Computed values

According to WC, Ti5Si (space group R32) has a computed bandgap energy of 0.0 eV.
At the r2SCAN0 level, ZnHfO3 (space group R3c) shows a computed bandgap energy of 6.7 eV.
According to DD-r2SCANH, monoclinic Si2H8N2 (space group P2_1/c) (at 2 gigapascals) has a computed bandgap energy of 5.5 eV.
According to DFT-HSE06, monoclinic Y2Ag2In3 intermetallic (space group C2/m) has a computed bandgap energy of 0.0 eV.
According to HSE06+D3, triclinic C12H12P2S2 (space group P-1) (at 3 gigapascals) has a computed bandgap energy of 2.4 eV.
According to r2SCAN+D3(BJ), α-N (space group Pa-3) (at 2 gigapascals) (remark: doubtful: the pseudopotential, basis or grid may have caused an error) has a computed bandgap energy of 7.2 eV. Experimentally, N2 (Pa-3) has an optical gap of 8.5 eV (film, 6 K, VUV absorption).
According to DFT-r2SCAN, orthorhombic Mn2Ni4PtPd intermetallic (space group Pmmm) (biaxially strained by +1.5% in the (001) plane) has a computed bandgap energy of 0.0 eV.
At the HSE12s level, tetragonal yttrium manganese platinum silicide Y2MnPt3Si4 (space group P-4m2) shows a computed bandgap energy of 0.0 eV.
According to r2SCANh, tetragonal Li2MnSiSe4 (space group I-4) has a computed bandgap energy of 3.3 eV.
At the DFT-PBEsol level, Hg4GeSTe4 (space group I4mm) shows a computed bandgap energy of 0.0 eV.
At the DFT-HSE06 level, monoclinic Pt2SbN3 (space group P2_1) (lattice parameters set to Pt2AsN3 values) shows a computed bandgap energy of 0.9 eV.
According to DFT-r2SCAN, HfTiTl4Al6 (space group Amm2) has a computed bandgap energy of 0.0 eV.
According to OFR2, cubic WLi6 intermetallic (space group Fm-3m) has a computed bandgap energy of 0.0 eV.
According to DFT-HSE06, tetragonal hafnium iridium silicide HfIrSi5 (space group P4/mmm) (lattice parameters set to HfIrGa5 values) has a computed bandgap energy of 0.0 eV.
At the DFT-PBEsol level, rhombohedral YAlCO (space group R-3m) (-0.8% uniaxial strain parallel to [11-20]) shows a computed bandgap energy of 0.5 eV.
At the DFT-HSE06 level, monoclinic hafnium telluride Hf2Te (space group C2/m) (biaxially strained by +2% in the (001) plane) shows a computed bandgap energy of 0.0 eV.
At the DFT-HSE06 level, beta-Ta2N ((0001)-plane biaxial strain: +1.5%, cell clamped out of plane) shows a computed bandgap energy of 0.0 eV. In the lab, unstrained Ta2N (hexagonal, P63/mmc) shows a band gap of 0 eV (metallic, no gap).
At the DFT (LDA) level, CsGeO6Cl (space group P312) shows a computed bandgap energy of 2.1 eV.
At the HISS level, trigonal Sn4CGe3 (space group P3m1) (under +5.4% shear between [0001] and [1-100]) shows a computed bandgap energy of 0.0 eV.
According to WC, hexagonal zirconium ruthenium aluminum carbide Zr4RuAlC2 (space group P-6m2) has a computed bandgap energy of 0.0 eV.
At the GW (G₀W₀@HSE06) level, rhombohedral CB4Cl6O (space group R3m) (at 0.5 gigapascals) shows a computed bandgap energy of 7.3 eV.
According to DFT-HSE06, rhombohedral Ti4Te3SeH4I4 (space group R3m) has a computed bandgap energy of 1.5 eV.
According to LAK, tetragonal mercury magnesium oxide HgMg4O5 (space group I4/mmm) has a computed bandgap energy of 0.0 eV.
According to DFT-PBEsol, ScTi2AlO6 (space group R3) (on the lattice of ScTi2VO6) has a computed bandgap energy of 0.0 eV.
According to DFT-HSE06, Cu3Au-type PdCu3 (+1.5% uniaxial strain parallel to [110]) has a computed bandgap energy of 0.0 eV. As measured, unstrained PdCu3 (Fm-3m) has a band gap of 0 eV (a metal, no gap).
According to r2SCAN+SOC, monoclinic titanium zirconium tungsten carbide TiZrW2C4 (space group P2/m) has a computed bandgap energy of 0.0 eV.
At the DFT-HSE06 level, trigonal cadmium mercury sulfide Cd5Hg3S8 (space group P3m1) (biaxially strained by -1.6% in the (11-20) plane) shows a computed bandgap energy of 1.2 eV.
According to DD-RSH-CAM, rhombohedral barium bismuth hafnium oxide BaBi2HfO6 (space group R3) has a computed bandgap energy of 4.6 eV.
According to rev-vdW-DF2, hexagonal ZrScZn4 intermetallic (space group P6_3mc) has a computed bandgap energy of 0.0 eV.
According to HSE12s, trigonal hafnium tungsten niobium carbide HfWNbC3 (space group P3m1) has a computed bandgap energy of 0.0 eV.
At the HSE06+D3(BJ) level, monoclinic SbSeCl (space group C2) shows a computed bandgap energy of 0.7 eV.
According to DFT-PBEsol, rhombohedral Sc2NiAl3 intermetallic (space group R-3m) has a computed bandgap energy of 0.0 eV.